Computed values

Bi6TeSe5 (space group P3m1), -1% biaxial strain in the (0001) plane
functional: PET-OMat-S+D3(BJ) (machine-learned potential)
strain energy per atom: 0.943 meV per atom
half-trace of the in-plane stress tensor (compression negative): -0.512 GPa

Ga3 In1 S2 Se2 (space group P3m1)
functional: HSE06@PBE
calculated band gap E_g: 1.5 eV

BeTe (space group F-43m)
functional: SevenNet-0 (machine-learned potential)
incompressibility: 57 GPa
experiment: bulk modulus = 66.8 GPa (zinc blende (B3), powder, 300 K)

hexagonal yttrium(III) phosphate (space group P6_222)
functional: TPSS
average electron effective mass: 0.64 m_0

Ga1 In1 Te2 (space group P-6m2)
functional: PBE+D3(BJ)
atomic volume: 33 Å^3/atom

Mn3 Ni8 Pt1 (space group P4/mmm)
functional: PET-OMat-S (machine-learned potential)
elastic stiffness c44: 130.9 GPa

lithium nitridoferrate(III) (space group Ibam)
functional: LDA (VWN)
density of states within about 0.4 eV of the Fermi energy: 0.425 states/eV per atom
spin polarization near E_F: -13.24 %
largest on-site spin moment: 0.250 μ_B

hafnium zirconate (space group P-4m2), +2.4% biaxial strain parallel to (001), zero out-of-plane strain
functional: HSE06+D3(BJ)
calculated band gap E_g: 5.6 eV